Calculated properties

La1 O6 Pt1 Sb1 (P312) / r²SCAN (remark: doubtful) / hole eff. mass (directional harmonic avg.): 2.212 mₑ
Al2 As1 Cd4 N8 P1 (Pm) / r²SCAN / enthalpy of formation: -0.40 eV/atom
ordered Pb2SnS1.5Se1.5 (C2/m) / optB88-vdW (remark: doubtful: the gap is so narrow that the bands may be crossed or inverted) / theoretical electronic band gap: 0.09 eV
ordered Ca4NBiTe0.5Se0.5 (Amm2) / r²SCAN0 / theoretical lowest direct bandgap: 2.726 eV
WO2 (Fm-3m) / r²SCAN / V/N: 9.8 Å3/atom [experiment: WO2 (P21/c): volume = 11.09 Å³/atom (diffraction)]
famatinite-type Cu3AsSe4, +3% shear strain between [110] and [001] / HSE / energy difference ΔE with respect to the unstrained lattice: 2.362 meV atom⁻¹ / shear stress τ: 1.166 GPa
TiSiC2 (P3m1), at 12 GPa / DD-r²SCANH / theoretical electronic band gap: 1.50 eV
BaCu2HfS4 (I222), +1.2% uniaxial strain along [100] / GGA-PBEsol (remark: without LO-TO splitting) / highest phonon wavenumber at q = 0 (without LO–TO splitting): 362 cm^-1
Ge3 Si1 Ti1 W1 (Amm2) / optB86b-vdW / N(E) within ~0.2 eV of EF: 0.394 states/eV per atom
Ag1 Sn4 (Ccce) / optB86b-vdW / N(E) within ~0.2 eV of EF: 0.493 states/eV per atom
Ti6Al2P (P-62m) / LDA (remark: doubtful: it includes the strain energy of another functional's geometry) / enthalpy of formation: -0.58 eV/atom
Al4 Ti5 Zn1 (P4/mmm) / r²SCAN / enthalpy of formation: -0.41 eV/atom
SnPbGe2Te6 (P312), +0.5% biaxial strain in the (0001) plane / HSE12s+SOC / N(E) within ~0.2 eV of EF: 0.228 states/eV per atom
C2 Lu3 (P-3m1) / r²SCAN / enthalpy of formation: -0.56 eV/atom
Cd1 Ni1 (Pnma) / r²SCAN (remark: without LO-TO splitting) / highest phonon wavenumber at q = 0 (without LO–TO splitting): 212 cm^-1
ZnSiAs2 (R3m), -2% biaxial strain in the (11-20) plane / SCAN / N(E) within ~0.2 eV of EF: 0.105 states/eV per atom
ordered CdSe0.5Te0.5 (R3m), -2% uniaxial strain along [0001] / r²SCAN / energy difference ΔE with respect to the unstrained lattice: 2.327 meV atom⁻¹ / uniaxial tensile stress (negative in compression): -1.071 GPa
MgTi2Rh (P4mm), at 6 GPa / HISS (remark: without LO-TO splitting) / highest phonon wavenumber at q = 0 (without LO–TO splitting): 354 cm^-1
Zn5S3SeTe (Imm2) / GGA-PBEsol / enthalpy of formation: -0.67 eV/atom
Ag2 Ga1 Zn1 (I-4m2) / optB88-vdW / V/N: 17.3 Å3/atom
Y2Zn2AsSbO2 (P4mm) / GGA-PBEsol / enthalpy of formation: -1.79 eV/atom
Ba1 Li2 Te2 (I4/mmm) / r²SCANh / theoretical electronic band gap: 2.17 eV
Bi1 Sb3 Sc4 Te4 (I4mm) / PET-OMat-S (machine-learned potential) / K0: 51 GPa
Sn1 Ta1 (I4/mmm) / GGA-PBEsol / ρph(300 K) in the ab plane: 30.27 μΩ·cm / c-axis resistivity due to electron-phonon scattering at 300 K: 105.9 μΩ·cm / dimensionless electron–phonon coupling λel-ph: 0.664 / electronic MFP λe (T = 300 K): 3.618 nm